Simulation summary

At the r²SCAN level, iron monosilicide (FeSi) (R-3m) shows an elastic stiffness c33 of 416.8 GPa, an elastic stiffness c44 of 156.3 GPa, a Poisson's ratio (Voigt–Reuss–Hill average) of 0.291, a polycrystalline longitudinal sound velocity of 8.069 km/s, a speed of sound (shear waves, polycrystal) of 4.383 km/s and a ΘD (elastic) of 672.3 K. In experiments on FeSi (P213), the Debye temperature is 690 K (from elastic constants, ultrasonic elastic constants).
According to PBEsol, Al2GaYN4 (Pmm2) (under uniaxial strain of +3.6% in the [010] direction) has a lowest zone-center optical phonon frequency (negative if imaginary) of 135.6 cm⁻¹, a direction-averaged optical dielectric constant of 6.051 and a n_avg (long-wavelength limit, mean over directions) of 2.460.
According to PBEsol, ordered Mg0.6Hg0.4Se (I-4m2) has a harmonic mean of the directional hole effective masses of 0.270 m_e, a Hill shear modulus of 14.55 GPa, an E_VRH of 39.70 GPa, an elastic stiffness c11 of 74.04 GPa and an elastic stiffness c12 of 30.99 GPa.
According to HISS, ordered GaP0.5As0.25Sb0.25 (Pmm2) has a calculated band gap of 1.51 eV.
According to PBEsol, NbTa5N6 (I4/mmm) has a speed of sound (shear waves, polycrystal) of 2.516 km/s and a ΘD (elastic) of 364.7 K.
At the r²SCAN level, Sr2PI (P-3m1) shows a mass density of 3.901 g/cm3, an average nearest-neighbor distance of 3.167 Å, an a of 4.450 Å, a lattice parameter c of 8.269 Å and an average distance from the Sr site to its 3 nearest neighbors of 3.015 Å.
At the PET-MAD-S 1.6 (machine-learned potential) level, ordered Ba0.5Ca0.5AuZn (P-3m1) shows a formation energy from the elements of -0.62 eV/atom.
According to r²SCAN+rVV10, Bi2AgCuO4 (C2/m) has a formation energy from the elements of -0.89 eV/atom.
At the r²SCAN+SOC level, Al2AgRu2Ti (Cmmm) shows an average volume per atom of 14.3 Å³/atom.
At the LDA level, Ni3Pt (R-3m) shows a net magnetization of 0.54 μ_B/atom. As measured, Ni0.75Pt0.25 (alloy) has a saturation moment per atom of 0.44 μB.
At the MACE-MPA-0+D3(BJ) (machine-learned potential) level, ordered Si0.25Ge0.75O2 (P1) shows an average volume per atom of 16.8 Å³/atom.
At the r²SCAN level, K3MoO3F3 (R3) shows a lowest zone-center optical phonon frequency (negative if imaginary) of 76.86 cm⁻¹, a direction-averaged optical dielectric constant of 2.391, a n_avg (long-wavelength limit, mean over directions) of 1.546 and a birefringence n∥ − n⊥ relative to the optic axis of -0.070.